| crystal | symmetry | system | measured | method | average volume per atom [Å3/atom] |
|---|---|---|---|---|---|
| hexagonal yttrium orthoferrite | P6_3/mmc | magnetic moments reversed on every other (0001) plane | YFeO3 (Pnma): volume = 11.19 Å³/atom (diffraction) | r²SCAN | 12.6 |